At the DFT-PBE level, Th2Zn17-type Nd$_{2}$Fe$_{15}$Si$_{2}$ shows an average volume per atom of 13.5 Å³ per atom.

According to DFT-PBE, Ca$_{2}$ZrSnO$_{6}$ (P4/mmm, No. 123) (7.5 GPa) has an average volume per atom of 13.1 Å³ per atom.

According to rev-vdW-DF2, Mo$_{2}$SSe$_{2}$Te (P3m1, No. 156) has an average volume per atom of 20.8 Å³ per atom.

At the Stillinger-Weber (force field) level, Cd$_{5}$S$_{3}$Se$_{2}$ (R3m, No. 160) shows an average volume per atom of 25.9 Å³ per atom.

When CsCl (Fm-3m) is measured, the volume is 43.24 Å³/atom (diffraction). At the SevenNet-l3i5 (machine-learned potential) level, rock-salt CsCl (Fm$\bar{3}$m, No. 225) shows an average volume per atom of 44.9 Å³ per atom.

According to DFT-PBE, MnSnSe3 (R3) has an average volume per atom of 24.8 Å³ per atom.

As measured, unstrained GeO2 (P42/mnm) has a volume of 9.20 Å³/atom (diffraction). According to DFT-PBEsol, rutile GeO$_{2}$ (uniaxially strained by +2% along [001]) has an average volume per atom of 9.5 Å³ per atom.

As measured, ZnSe (F-43m) has a volume of 22.55 Å³/atom (diffraction). According to PBE+D3(BJ), ZnSe (P63/mmc) has an average volume per atom of 18.6 Å³ per atom.

Experimentally, AgInSe2 (I-42d) has a volume of 27.27 Å³/atom (diffraction). At the DFT-PBE level, chalcopyrite AgInSe$_{2}$ (I$\bar{4}$2d, No. 122) shows an average volume per atom of 29.0 Å³ per atom.

At the DFT-PBE level, TaNbO5 (Pmn21) (+0.8% biaxial strain in the (001) plane) shows an average volume per atom of 14.4 Å³ per atom.

According to PBE+rVV10L, Ta2Ru3Co3 (Pmmm) has an average volume per atom of 13.3 Å³ per atom.

According to MACE-MPA-0 (machine-learned potential), MnNbO$_{4}$ (Cmmm, No. 65) (remark: not the ground state) has an average volume per atom of 11.9 Å³ per atom.

At the DFT-r2SCAN level, HfTiN (Pmn2$_{1}$, No. 31) shows an average volume per atom of 13.8 Å³ per atom.

According to DFT (LDA), D022 VAl$_{3}$ has an average volume per atom of 14.1 Å³ per atom.

At the DFT-PBEsol level, In$_{3}$GaSb$_{2}$As$_{2}$ (Pmm2, No. 25) shows an average volume per atom of 29.9 Å³ per atom.

At the PET-OMAD-S (machine-learned potential) level, B4PN3 (P-43m) shows an average volume per atom of 7.3 Å³ per atom.

Experiment gives unstrained MgO (Fm-3m) a volume of 9.34 Å³/atom (296 K, diffraction). According to PET-OMat-S (machine-learned potential), h-MgO (-1.6% biaxial strain parallel to (11$\bar{2}$0)) has an average volume per atom of 11.2 Å³ per atom.

According to DFT-PBEsol, monoclinic LiVO$_{3}$ (uniaxially strained by +3% along [001]) has an average volume per atom of 11.6 Å³ per atom.

According to DFT-r2SCAN, HfWCN (R3m, No. 160) has an average volume per atom of 11.1 Å³ per atom.

According to SevenNet-l3i5 (machine-learned potential), Cu2InAlS4 (P-3m1) has an average volume per atom of 21.1 Å³ per atom.

According to DFT-PBE, Cd$_{4}$HfSnO$_{8}$ (P2/m, No. 10) has an average volume per atom of 13.4 Å³ per atom.

According to DFT-PBEsol, ThCN (C2/m, No. 12) (+1% biaxial strain parallel to (100)) (remark: doubtful: the cell isn't fully relaxed) has an average volume per atom of 16.7 Å³ per atom.

According to DFT-PBE, TiMo$_{6}$Al (Pm$\bar{3}$, No. 200) (uniaxially strained by -1.5% along [111]) has an average volume per atom of 15.6 Å³ per atom.

According to DFT-PBE, Mn$_{2}$SbBi (P$\bar{6}$m2, No. 187) has an average volume per atom of 21.8 Å³ per atom.

At the PET-OMat-S (machine-learned potential) level, MgHgZn$_{4}$S$_{6}$ (R3m, No. 160) shows an average volume per atom of 21.7 Å³ per atom.

At the PET-OMAD-S (machine-learned potential) level, Au$_{2}$In$_{3}$Sb (R3m, No. 160) (-1.5% biaxial strain parallel to (0001)) shows an average volume per atom of 23.8 Å³ per atom.

According to MACE-MPA-0 (machine-learned potential), ScBiO2Se (I4mm) has an average volume per atom of 17.2 Å³ per atom.

According to DFT-r2SCAN, GaAlNBi (Pmm2, No. 25) has an average volume per atom of 19.5 Å³ per atom.

According to DFT (LDA), WMo$_{3}$N$_{4}$ (P$\bar{6}$m2, No. 187) (uniaxially strained by +2% along [1$\bar{1}$00]) has an average volume per atom of 9.9 Å³ per atom.

At the PBE+D3 level, CdZnTe$_{2}$ (P3m1, No. 156) shows an average volume per atom of 32.0 Å³ per atom.

At the DFT-PBE level, Pb2SnS3 (P-3m1) shows an average volume per atom of 26.4 Å³ per atom.

At the DFT-PBEsol level, In$_{2}$GaTe$_{2}$Se (P3m1, No. 156) shows an average volume per atom of 26.2 Å³ per atom.